DFT results

orthorhombic Fe₂Hf₃Si₃ [Cmcm, No. 63] was studied in GGA-PBE, where its cell length a equals 3.839 Å, its b equals 9.925 Å and its c equals 12.84 Å.
Within GGA-PBE, HfTi3Nb2N6 [P3m1] is found to have a near-Fermi-level density of states (DOS, window half-width ≈ 0.4 eV) of 0.417 states/eV per atom.
orthorhombic AuCsF₆Mn [Imma, No. 74] was studied in r²SCAN, where its maximum local spin moment equals 3.420 μB.
Within PET-OMat-S (machine-learned potential), orthorhombic BaGa₂Pb₂Zr [Amm2, No. 38] (remark: without LO-TO splitting) is found to have an ω_max(Γ) of 175 1/cm.
monoclinic ordered In₀.₂₅Ga₀.₇₅N [Pm, No. 6] (+2% strain along the [010] axis, no transverse cell relaxation) was studied in GGA-PBE, where its conduction-band effective mass equals 0.09 m0.
Within PET-MAD-S 1.6 (machine-learned potential), Heusler Ag₂InSc is found to have an E_f of -0.3 eV atom⁻¹.
Within GGA-PBE, triclinic Al₅GaO₁₂W [P1, No. 1] (lattice parameters set to Al₅InWO₁₂ values) (remark: doubtful) is found to have a conduction-band effective mass of 2.76 m0.
A 2D sheet of Te₂Zr (biaxially strained in plane by +3%) was studied in PET-OMAD-S (machine-learned potential), where its softest optical mode frequency at q = 0 (negative if unstable) equals 98.25 1/cm.
monoclinic Cr₂MnTe₄ [C2/m, No. 12] was studied in r²SCAN, where its net magnetic moment μ equals 0.2 μB per atom.
Within SCAN, orthorhombic C₂Ge₂Si₃Sn [Cmm2, No. 35] is found to have a near-Fermi-level density of states (DOS, window half-width ≈ 0.2 eV) of 0.194 states/eV per atom.
Within PBE+D3(BJ), trigonal MoS₃SeW [P3m1, No. 156] is found to have a computed E_gap of 0.8 eV.
Within GGA-PBEsol, tetragonal I₂Li₄Se₂Sr [P4/mmm, No. 123] (uniaxial strain ∥ [110]: -2%) is found to have a volume of 27 Å^3/atom.
Within GGA-PBEsol, cubic Ba2BiTaO6 [Fm-3m] (+1.5% uniaxial strain along [001]) is found to have a hole effective mass (harmonic mean over directions) of 0.361 m0.
Within GGA-PBE, tetragonal Ba₂NbO₆Ru [P4/mmm, No. 123] (ε_biax = +0.8% in the (110) plane) is found to have a near-Fermi-level density of states (DOS, window half-width ≈ 0.2 eV) of 0.263 states/eV per atom, a strain energy of 1.451 meV per atom and a mean biaxial stress (tension positive) of 2.359 GPa.
GeSiN2O [Cm] (-1.2% biaxial strain in the (001) plane) was studied in PET-MAD-S 1.6 (machine-learned potential), where its strain energy equals 3.345 meV per atom and its mean biaxial stress (tension positive) equals -3.497 GPa.
Within PET-MAD-S 1.6 (machine-learned potential), tetragonal Hf₂N₅Nb₂Zr [I4mm, No. 107] is found to have a B_0 of 235 GPa.
rhombohedral AlInO₃ [R3, No. 146] (ε_biax = +2.25% in the (0001) plane) was studied in GLLB-SC, where its conduction-band effective mass equals 0.34 m0.
Within PBE+D3(BJ), tetragonal Cl₂Co₂O₅Sr₃ [I4/mmm, No. 139] is found to have a computed E_gap of 0.0 eV.
In the lab, unstrained FeO (Fm-3m) shows a volume of 10.12 Å³/atom (298 K, diffraction). Within r²SCAN, wüstite (FeO) (ε_biax = +1.6% in the (111) plane) is found to have a volume of 10 Å^3/atom.
CsCl-type CaCd was studied in LDA, where its near-Fermi-level density of states (DOS, window half-width ≈ 0.4 eV) equals 0.646 states/eV per atom.
Within GGA-PBE, KYSTe [R3m] is found to have a volume of 31 Å^3/atom.
hexagonal BrPPd₂ [P6̄m2, No. 187] was studied in rev-vdW-DF2 (remark: doubtful), where its volume equals 21 Å^3/atom.
Within MACE-MPA-0 (machine-learned potential), rhombohedral Hf₂InLiO₆ [R3, No. 146] is found to have a volume of 13 Å^3/atom.
Within GGA-PBEsol, rhombohedral Fe₂S₃ [R3̄c, No. 167] is found to have a volume of 13 Å^3/atom.